First-principles data

tetragonal Pt4Ni6LiAu in I4/mmm
functional: DFT (r2SCAN)
remark: doubtful
elastic constant C44: 112.6 GPa
Poisson's ratio (Hill average): 0.303
longitudinal speed of sound in a polycrystal: 4.571 km/s
transverse speed of sound in a polycrystal: 2.429 km/s
elastic Debye temperature: 343.8 K

cubic trichromium silicide in Pm-3n, (110) biaxial strain, ε = -1.2%
functional: DFT (PBEsol)
density of states within about 0.2 eV of the Fermi level: 0.651 states/eV per atom
energy relative to the unstrained cell: 5.484 meV/atom
mean in-plane stress, positive in tension: -6.764 GPa

trigonal CaRhO6Br in P312
functional: DFT (PBEsol)
elastic constant C13: 56.06 GPa
elastic constant C33: 117.5 GPa
elastic constant C44: 45.94 GPa
Poisson's ratio (Hill average): 0.278
longitudinal speed of sound in a polycrystal: 6.127 km/s
transverse speed of sound in a polycrystal: 3.400 km/s

monoclinic aluminum tantalate in C2/c
functional: HSE03
remark: doubtful
volume: 10 Å³/atom
expt.: AlTaO4 (C2/m): volume = 11.73 Å³/atom (diffraction)